Calculated properties

formula	space group	system	functional	remark	result	measured
Au3In4Sb2	P3m1	-	WC	-	electronic DOS in a window of about ±0.4 eV centered on the Fermi energy 0.354 states/eV per atom	-
Mn5 P8 Sc4 Ti6 Zr1	#35	-	r2SCAN	doubtful	ΔE_f -1.1 eV atom⁻¹	-
TiRhZn	P-3m1	(11-20) surface, 6.5 Å film	HSE06	-	vacuum work function 4.3 eV	-
Ti2TaWCo8Ni4	Fmm2	-	r2SCAN	doubtful	ΔE_f -0.2 eV atom⁻¹	-
PtS2	Pbca	sheet, 1 layer	r2SCAN+rVV10	-	calculated band-gap energy 2.2 eV	PtS2 (1T layered, P-3m1): band gap 1.03 eV (few layers, film, 3.8 nm, 77 K, STS)
Li3UO4	I4/mmm	(100) surface, 6.7 Å film	r2SCAN	-	magnetization M 0.1 Bohr magnetons per atom	-
Ag2 Au2 Ge1 Sb3	#123	-	vdW-DF-C09	-	electronic DOS in a window of about ±0.4 eV centered on the Fermi energy 0.478 states/eV per atom	-
Cr2Ag2SbS6	C2/m	-	HLE17	-	calculated band-gap energy 0.5 eV	-